DFT results

We ran GGA-PBEsol on trigonal BaMg2Sb2 in No. 164 and found that its CBM effective mass is 0.32 m_0.

We ran r²SCAN on rhombohedral Al4C3 (under 4 GPa pressure) and found that its atomic volume is 11.2 A^3/atom. As measured, Al4C3 (R-3m) at ambient pressure has a volume of 11.42 Å³/atom (diffraction).

We ran r²SCAN on PdAgSnSb in P3m1 and found that its atomic volume is 22.1 A^3/atom.

We ran GGA-PBEsol on tetragonal ZnSnP2 in No. 122 (in the ZnSnAs2 lattice) and found that its bulk modulus K is 40 GPa. When unstrained ZnSnP2 (chalcopyrite, I-42d) is measured, the bulk modulus is 69.4 GPa (298 K).

When tetragonal NbAgCuAl in No. 99 is calculated with r²SCAN, the near-Fermi-level density of states (DOS, window half-width ≈ 0.2 eV) is 0.292 states/eV per atom and the average vF is 6.585 10⁵ m/s.

When trigonal MgGeN2 in No. 156 ((0001) plane strained biaxially by +3%, remaining dimensions unchanged) is calculated with GGA-PBEsol, the E_strained − E_unstrained is 20.92 meV/atom and the average of the two in-plane principal stresses (tension taken as positive) is 8.953 GPa.

We ran r²SCAN on AlB2-type NbB2 in No. 191 and found that its formation energy is -0.76 eV/atom. In the lab, it shows a formation enthalpy of -251 kJ/mol, or -0.8671 eV/atom (298 K).

When cubic NaSbF6 in No. 225 ([111] axis strained uniaxially by +3%) is calculated with PET-OMat-S (machine-learned potential), the E_strained − E_unstrained is 0.763 meV/atom and the uniaxial tensile stress (negative in compression) is 0.438 GPa.

When GeSSe in P3m1 (-1% uniaxial strain along [0001]) is calculated with r²SCAN+D3(BJ), the atomic volume is 21.0 A^3/atom.

We ran GGA-PBEsol on rhombohedral ordered Li2Se0.5S0.5 in No. 166 (superlattice with a 1 + 1 repeat) and found that its CBM effective mass is 0.38 m_0.

We ran GGA-PBEsol on hexagonal HfMo3N4 in No. 187 (remark: without LO-TO splitting) and found that its highest Γ-point phonon frequency is 637 1/cm.

We ran LDA (VWN) on 1T-LiTiS2 and found that its near-Fermi-level density of states (DOS, window half-width ≈ 0.2 eV) is 0.489 states/eV per atom and its average vF is 3.891 10⁵ m/s.